{"formula": "ZrCl4 (zirconium tetrachloride)", "sg": "P2/c", "case": "P = 6 GPa", "xc": "LDA", "average electron effective mass [m_0]": 1.19}
{"formula": "ordered Ga0.5Al0.5P", "sg": "R3m", "xc": "PBE", "density [g/cc]": 3.157, "mean distance to the closest neighbouring atom [Å]": 2.382, "a-axis lattice constant [Å]": 3.893, "length of lattice vector c [Å]": 19.07, "⟨d⟩ from the P site to its 4 NNs [Å]": 2.384}
{"formula": "Ba4MgZr5O15", "sg": "Cmmm", "xc": "PBE", "remark": "doubtful", "directionally averaged hole effective mass (harmonic mean) [m_0]": 2.060}
{"formula": "Cl6 Cs1 Rb1 Ti1", "sg": "F-43m", "case": "at the lattice parameters of CsRbZrCl6", "xc": "HSE06", "computed band gap [eV]": 3.6}
{"formula": "AuLiI2", "sg": "R3m", "xc": "PBEsol", "lowest optical phonon frequency at Γ (imaginary shown as negative) [cm^-1]": 17.58}
{"formula": "rutile VO2", "sg": "P42/mnm", "case": "spins alternating (001) planes", "xc": "r2SCAN", "remark": "doubtful: it includes the strain energy of another functional's geometry", "relative energy vs. FM start [meV per V atom]": 171.4}
{"formula": "Hf1 Pt1 S4", "sg": "P2/m", "case": "(100)-plane biaxial strain: -1%", "xc": "optB86b-vdW", "energy relative to the unstrained structure [meV atom⁻¹]": 1.982, "mean in-plane stress (negative in compression) [GPa]": -1.500}
{"formula": "Bi1 O6 Sn2 Ta1", "sg": "P4/mmm", "xc": "MACE-MPA-0 (machine-learned potential)", "remark": "without LO-TO splitting", "highest-frequency Γ mode without LO–TO splitting [cm^-1]": 763}
{"formula": "ordered Hf0.5Zr0.5NbO4", "sg": "I-4", "xc": "PBEsol", "average volume per atom [Å³ per atom]": 11}
{"formula": "ordered Ge0.3Si0.7", "sg": "Cm", "case": "+2.4% [100] uniaxial strain, lateral dimensions fixed", "xc": "PBE", "directionally averaged hole effective mass (harmonic mean) [m_0]": 0.169, "energy relative to the unstrained structure [meV atom⁻¹]": 6.115, "uniaxial normal stress (compression negative) [GPa]": 3.772}
{"formula": "SiO2", "sg": "P6422", "case": "+1.6% biaxial strain in the (0001) plane", "xc": "non-SCC DFTB (tight binding)", "average volume per atom [Å³ per atom]": 13, "observed": "unstrained SiO2 (P6222): volume = 13.23 Å³/atom (diffraction)"}
{"formula": "B2 La1 O6 Sc1", "sg": "R-3", "case": "under uniaxial strain of +1.5% in the [11-20] direction", "xc": "PBE0", "computed band gap [eV]": 7.4}
{"formula": "Ga2 Ni5 P1", "sg": "Pbam", "xc": "PBE", "max. atomic spin moment m_s [Bohr magnetons]": 0.000}
{"formula": "ordered CdS0.5Se0.5", "sg": "R3m", "case": "(0001)-plane biaxial strain: +1%", "xc": "PBE", "directionally averaged hole effective mass (harmonic mean) [m_0]": 0.229, "energy relative to the unstrained structure [meV atom⁻¹]": 1.183, "mean in-plane stress (negative in compression) [GPa]": 0.833}
{"formula": "cubic lead titanate", "sg": "Pm-3m", "xc": "PBEsol", "directionally averaged hole effective mass (harmonic mean) [m_0]": 0.416}
{"formula": "Cd4 Fe6 O12 Sb1", "sg": "Fmm2", "xc": "r2SCAN", "magnetization M [μB/atom]": 0.0}
{"formula": "ordered Cd0.75Hg0.25Te0.5Se0.5", "sg": "Pm", "xc": "PBEsol", "⟨d⟩ from the Hg site to its 4 NNs [Å]": 2.757}
{"formula": "ordered ZnSn0.5Si0.5O3", "sg": "R3", "case": "(0001)-plane biaxial strain: +1%", "xc": "MACE-MPA-0+D3(BJ) (machine-learned potential)", "average volume per atom [Å³ per atom]": 11}
{"formula": "ordered Ge0.4Sn0.6O2", "sg": "Cmmm", "xc": "HSE06", "computed min. direct gap [eV]": 2.446}
{"formula": "Pt1 Se4 Sn1", "case": "2D sheet", "xc": "LDA", "computed min. direct gap [eV]": 1.177}
{"formula": "Al3 C5 Hf3", "sg": "P6_3/mmc", "case": "(0001)-plane biaxial strain: -0.5%", "xc": "r2SCAN", "computed band gap [eV]": 0.0}
{"formula": "Al1 C3 In1 N6", "sg": "R3c", "xc": "MACE-MPA-0 (machine-learned potential)", "compression modulus [GPa]": 102}
{"formula": "Hf1 S6 Sn2", "case": "2D sheet", "xc": "LDA", "formation enthalpy [eV per atom]": -0.9}
{"formula": "NbRuCN", "sg": "P3m1", "xc": "PBE", "formation enthalpy [eV per atom]": -0.1}
{"formula": "diamond-cubic germanium", "xc": "GFN1-xTB (tight binding)", "speed of sound (shear waves, polycrystal) [km/s]": 2.584, "elastic Debye temperature θ_D [K]": 296.1, "observed": "transverse speed of sound = 3.26 km/s, Debye temperature = 360 K (3-layer polytype, calorimetric, fitted where Cm = half of 3R)"}
{"formula": "cubic tungsten trioxide", "case": "under uniaxial strain of -4.5% in the [001] direction", "xc": "PBEsol", "average volume per atom [Å³ per atom]": 13, "observed": "unstrained WO3 (P21/c): volume = 13.24 Å³/atom (diffraction)"}
{"formula": "Al1 Ir4 Mn3", "sg": "Im-3m", "xc": "PBE", "electronic density of states near the Fermi level (within about 0.2 eV) [states/eV per atom]": 0.644, "spin polarization P close to the Fermi level [%]": 90.61, "max. atomic spin moment m_s [Bohr magnetons]": 3.296}
{"formula": "TiS2 (titanium disulfide)", "sg": "P-3m1", "case": "(0001)-plane biaxial strain: +2.4%", "xc": "PBE+D3(BJ)", "a-axis lattice constant [Å]": 3.436, "length of lattice vector c [Å]": 5.461, "density [g/cc]": 3.330, "mean distance to the closest neighbouring atom [Å]": 2.426, "shortest S nearest-neighbour distance [Å]": 2.426, "maximum first-shell S–neighbour separation r_max [Å]": 2.426, "observed": "unstrained TiS2 (P-3m1): density = 3.22 g/cm³ (293 K); unstrained TiS2 (hexagonal, P-3m1): a = 3.407, c = 5.701 Å"}
{"formula": "B1 Fe1 Mo1", "sg": "P-62m", "xc": "MACE-MPA-0 (machine-learned potential)", "average volume per atom [Å³ per atom]": 10}
{"formula": "C1 Ge1 Pb2", "sg": "P3m1", "xc": "PET-OMat-S (machine-learned potential)", "elastic modulus C44 [GPa]": 17.26, "polycrystalline Poisson's ratio ν (Hill average)": 0.363, "aggregate compressional wave velocity V_P [km/s]": 2.841, "speed of sound (shear waves, polycrystal) [km/s]": 1.318, "elastic Debye temperature θ_D [K]": 148.9}
{"formula": "perovskite calcium hafnate", "case": "(100)-plane biaxial strain: +1.5%", "xc": "PBE", "directionally averaged hole effective mass (harmonic mean) [m_0]": 0.881}
{"formula": "C5 Hf2 Ta3", "sg": "C2/m", "case": "under uniaxial strain of -2% in the [010] direction", "xc": "PET-MAD-S 1.6 (machine-learned potential)", "energy relative to the unstrained structure [meV atom⁻¹]": 8.953, "uniaxial normal stress (compression negative) [GPa]": -12.58}